Simulation summary

DFT-r2SCAN run on Al4AgIrY2 (space group No. 38) finished: absorption cross section per unit volume of a small sphere in water from 400 to 700 nm = 17 μm²/μm³, absorption cross section per unit volume of a small sphere in water from 700 to 1350 nm = 5.2 μm²/μm³
r²SCAN shifted to the HSE06 gap run on RuMgLa2O6 (space group No. 148) finished: theoretical offset of the absorption onset above the band gap = 0.19 eV, lowest photon energy with direct absorption coefficient α_dir ≥ 10 μm⁻¹ = 2.09 eV, direct absorption coefficient at 589 nm = 22 per μm, η_max of an ideal 0.5 μm thick solar cell (direct transitions only) = 9.3 %
r²SCAN+rVV10 run on C12H18O2 (space group No. 2) finished: average volume per atom = 7.5 Å3/atom
DFT-r2SCAN run on GaRhLi2 (space group No. 216) finished: average volume per atom = 13.1 Å3/atom [experiment: volume = 13.72 Å³/atom (diffraction)]
DFT-r2SCAN run on Pt4Nb (space group No. 74) finished: average Bader charge of Nb = 1.75 e, average Bader charge of Pt = -0.44 e
r²SCAN+rVV10 run on MgCs2Se2 (space group No. 72) finished: hole effective mass along b = 1.2 m0, hole effective mass along [001] = 1.3 m0, hole effective mass along a = 2.8 m0
r²SCAN+SOC run on ScCuSrSe3 (space group No. 63) finished: hole-band spin splitting = 0.00 meV, valence-band spin-splitting coefficient α = 0.00 eV Å, CB spin splitting = 0.00 meV, conduction-band spin-splitting coefficient α = 0.00 eV Å
DFT-HSE06 run on Al2InBiSe6 (space group No. 15) finished: theoretical band gap = 1.65 eV
r²SCAN+U run on SrV2SbO8 (space group C2/m) finished: average Bader charge of Sr = 1.71 e, average Bader charge of V = 2.25 e, average Bader charge of Sb = 2.84 e, average Bader charge of O = -1.13 e
r²SCAN+U run on barium uranate(IV) (space group No. 74) finished: theoretical direct gap Eg^dir = 1.56 eV, bandgap calculated with spin–orbit coupling (SOC) = 1.30 eV
r²SCAN+U run on NiSr2AsO6 (space group No. 225) finished: real relative permittivity (n² − k²) at 633 nm = 2.3, imaginary part of the dielectric constant at a wavelength of 633 nm = 0.26
DFT-HSE06 run on CsAg2CeBr6 (space group R3) finished: theoretical direct gap Eg^dir = 3.28 eV